First-principles data

According to DFT-HSE06, HfPd7 in Fm-3m (at p = 1.5 GPa) has a theoretical band gap of 0.00 eV.
At the N12 level, dicobalt boride in I4/mcm (FM ordering) shows a volume of 8.6 Å³ per atom. Measurements on Co2B (I4/mcm) find a volume of 8.85 Å³/atom (diffraction).
At the vdW-DF-C09 level, La2Bi4O9 in C2 (remark: doubtful: it includes the strain energy of another functional's geometry) shows an energy of formation of -2.20 eV per atom.
At the r2SCAN+rVV10 level, Na6CrFeSi2C2O14 in Pm (+2.25% [010]/[100] shear strain) (remark: not the ground state) shows a largest spin moment on one atom of 4.015 μB.
At the rVV10 level, C8H4Cr2Te8P2 in Cmce shows a bulk modulus of 18 GPa.
At the DFT-r2SCAN level, La2TbAg in I4/mmm shows an energy of formation of -0.10 eV per atom.
According to TASK, Pb3CdS2Se2 in R3m (-2.25% biaxial strain in the (11-20) plane) has a mean electron mass of 0.27 electron masses.
According to DFT-HSE06, Cs2PtC6N6 in P-31m has a theoretical band gap of 7.34 eV.
At the DFT-HSE06 level, Pb4Zn2S3Se3 in C2/m shows a theoretical band gap of 0.69 eV.
According to DFT-PBEsol, Mg3Pt2Cd2 in R-3m has an elastic constant C33 of 110.0 GPa, an elastic constant C44 of 19.97 GPa, a Poisson's ratio (Hill average) of 0.396, a longitudinal speed of sound in a polycrystal of 3.648 km/s, a transverse speed of sound in a polycrystal of 1.514 km/s and an elastic Debye temperature of 192.0 K.
At the MS-PBEl level, SnGe11 in C222 shows a density of states within about 0.4 eV of the Fermi level of 0.033 states/eV per atom.
At the mBEEF level, La2In2Ge2O in I4/mmm shows a theoretical band gap of 0.00 eV.
According to rigid-ion Morse (force field), BaSr3Zr4O12 in P-42m (remark: without LO-TO splitting) has a top optical phonon of 945 cm⁻¹.
At the DFT (LDA) level, tantalum phosphide in P-6m2 shows a density of states within about 0.2 eV of the Fermi level of 0.164 states/eV per atom and a mean Fermi velocity of 3.668 10⁵ m/s.
According to DFT (LDA), Sn3Ge5Si6 in Cm (remark: doubtful: it includes the strain energy of another functional's geometry) has an energy of formation of 0.08 eV per atom.
According to DFT-PBEsol, MnIr2Si in Fm-3m has an energy of formation of -0.36 eV per atom.
According to DFT-HSE06, CdGeS2 in P4/mmm has a density of states within about 0.2 eV of the Fermi level of 0.026 states/eV per atom.
At the DFT-HSE06 level, ZrCu2Pb in P6_3/mmc shows a density of states within about 0.2 eV of the Fermi level of 0.135 states/eV per atom.
According to DFT (LDA), CdZn3O4 in P-4m2 ((001) biaxial strain, ε∥ = -2.25%, ε⊥ = 0) has an energy relative to the unstrained cell of 12.85 meV/atom and a mean in-plane stress, positive in tension of -7.756 GPa.
According to DFT-PBEsol, AgInSiSe4 in I-4 has a bulk modulus of 35 GPa.
At the DFT-HSE06 level, Zn2SiTe4 in I-42m shows an energy of formation of -0.38 eV per atom.
According to DFT-r2SCAN, NaSc2SbO6 in R3 (on the lattice of NaSc2BiO6) has a mean electron mass of 0.66 electron masses.
At the DFT-PBEsol level, CoNi4Al5 in P3m1 (at p = 4 GPa) shows a change in volume of -2.635 %.
According to DFT-PBEsol, Mg2Sc3MnS8 in R-3m has a density of states within about 0.4 eV of the Fermi level of 0.158 states/eV per atom, a spin polarisation near the Fermi level of 80.12 % and a largest spin moment on one atom of 3.609 μB.
According to DFT-HSE06, ZnSiSbAs in I212121 has an energy of formation of -0.13 eV per atom.
At the DFT-PBEsol level, Co5Al in P4/mmm shows a density of states within about 0.2 eV of the Fermi level of 1.191 states/eV per atom, a spin polarisation near the Fermi level of -70.10 % and a largest spin moment on one atom of 1.790 μB.
According to rev-vdW-DF2, Ge2Sn2TeSSe2 in Cm has a theoretical smallest direct gap of 0.582 eV.
According to DFT-PBEsol, In2TaNbO8 in P2 (+2.4% isotropic strain within the (010) plane) has a lattice constant a of 4.961 Å, a lattice constant b of 5.663 Å, a lattice constant c of 5.282 Å, a density of 7.066 g/cm³, a mean distance to the nearest neighbour of 1.974 Å and a shortest distance from Ta to its first shell of neighbours of 1.911 Å.
According to SevenNet-0+D3(BJ) (machine-learned potential), ZnIn2Se4 in R3m has an energy of formation of -0.52 eV per atom.
According to DFT-PBEsol, CaSb in P6_3/mmc (remark: doubtful: the k-mesh, or the interpolation on it, may be too coarse) has a volume of 31.6 Å³ per atom.
At the optB88-vdW level, In3Al3Sb2As4 in P3m1 shows a volume of 28.5 Å³ per atom.
According to SevenNet-l3i5 (machine-learned potential), C40 chromium disilicide (under uniaxial strain of -0.5% in the [0001] direction) has an energy relative to the unstrained cell of 0.211 meV/atom and a uniaxial stress, positive in tension of -1.153 GPa.